First-principles data

Q: What does GFN1-xTB (tight binding) give for Ga3Al4As7 (space group R3m) (R3m order with 14% unlike pairs)?
A: The atomic volume is 23 A^3/atom.

Q: What does PBE give for Ga2AlP3 (space group I-4m2)?
A: The atomic volume is 21 A^3/atom.

Q: What does PBE give for WVO$_4$ (space group Pmn2$_1$)?
A: The atomic volume is 11 A^3/atom.

Task: estimate the PBE result for CdHgPCl (space group P3m1).
Answer: atomic volume 30 A^3/atom

Q: What does PBE give for AlInN2 (space group R-3m)?
A: The atomic volume is 11 A^3/atom.

Task: estimate the PBE result for RuFe (space group R$\bar{3}$m) (remark: not the ground state).
Answer: atomic volume 13 A^3/atom

Task: estimate the r²SCAN result for Ge$_2$Si (space group I4/mmm).
Answer: atomic volume 19 A^3/atom

Q: What does PBEsol give for CoNi2Cu2 (space group R3m)?
A: The atomic volume is 11 A^3/atom.

Task: estimate the PBEsol result for CaPbF$_4$ (space group R$\bar{3}$m) (ε$_{biax}$ = -1% in the (0001) plane).
Answer: atomic volume 15 A^3/atom

Task: estimate the MEAM (force field) result for omega-phase Zr.
Answer: atomic volume 23 A^3/atom
In experiments on Zr (Im-3m), the volume is 23.72 Å³/atom (diffraction).

Q: What does LDA give for TiCu (space group Amm2) (uniaxial strain ε = -2% along [100])?
A: The atomic volume is 13 A^3/atom.
When unstrained TiCu (P4/mmm) is measured, the volume is 14.08 Å³/atom (diffraction).

Q: What does PBEsol give for Pb$_2$ZrSnO$_6$ (space group P4/mmm)?
A: The atomic volume is 14 A^3/atom.

Task: estimate the PET-MAD-S 1.6 (machine-learned potential) result for SnGe9 (space group Imm2) (-0.8% uniaxial strain along [001]).
Answer: atomic volume 24 A^3/atom

Q: What does PET-OMat-S (machine-learned potential) give for Fe$_3$GaBi (space group R$\bar{3}$m) (ε$_{biax}$ = +0.8% in the (0001) plane)?
A: The atomic volume is 16 A^3/atom.

Q: What does GFN1-xTB (tight binding) give for SiGe (space group P$\bar{3}$m1)?
A: The atomic volume is 23 A^3/atom.

Q: What does PBE+U give for Ni13NdEu2B2 (space group P6/mmm)?
A: The atomic volume is 13 A^3/atom.

Q: What does LDA give for Ge$_2$SbGaTe$_5$ (space group P3m1) (under 3 GPa pressure)?
A: The atomic volume is 26 A^3/atom.

Task: estimate the PBE result for W$_2$NbAl$_9$ (space group P$\bar{1}$).
Answer: atomic volume 15 A^3/atom

Task: estimate the MACE-MPA-0+D3(BJ) (machine-learned potential) result for SnSi$_2$O$_6$ (space group C222).
Answer: atomic volume 16 A^3/atom

Q: What does SevenNet-0 (machine-learned potential) give for TaVO$_5$ (space group I4mm)?
A: The atomic volume is 18 A^3/atom.
Experimentally, TaVO5 (Pnma) has a volume of 16.19 Å³/atom (diffraction).

Q: What does PBEsol give for GeSeO$_4$ (space group P2/m) (under 7.5 GPa pressure)?
A: The atomic volume is 10 A^3/atom.

Q: What does PET-OMat-S (machine-learned potential) give for SiO2 (space group C2)?
A: The atomic volume is 18 A^3/atom.
In experiments on SiO2 (P3221), the volume is 12.56 Å³/atom (diffraction).

Task: estimate the LDA result for GaAl$_2$As$_2$Bi (space group P3m1).
Answer: atomic volume 25 A^3/atom

Task: estimate the PBEsol result for BaSeO$_4$ (space group F$\bar{4}$3m) (under 2.5 GPa pressure).
Answer: atomic volume 17 A^3/atom
Experimentally, BaSeO4 (Pnma) at ambient pressure has a volume of 15.65 Å³/atom (diffraction).